Crystal; Symmetry; Functional; Cell volume per atom [Å3/atom]; measured
Cs2NiFeO4; P-1; HSE; 18.4; -
LaGeP2; P-1; r²SCAN+rVV10; 22.4; -
CaCuZnMnSe₄; P3m1; r²SCAN; 23.4; -
BiTi₂O₆; C2/c; r²SCAN+rVV10; 11.7; -
ZnMoN₂; P6̄m2; r²SCAN; 9.9; -
Li₂Zn₃P₂H₂; I4̄2d; r²SCAN; 14.2; -
SnGe₅Si; P222₁; r²SCAN; 23.9; -
CrRu₂Ir; Cmcm; r²SCAN; 13.6; -
LiBiS₂; Pnma; r²SCAN+rVV10; 23.2; -
Cs₄SnGe₈; P1; r²SCAN; 38.9; -
τ-Ni₂₃B₆; -; GGA-PBEsol; 9.4; volume 10.74 Å³/atom (diffraction)
Mn₄Ir₃Al; P4/mmm; r²SCAN; 13.8; -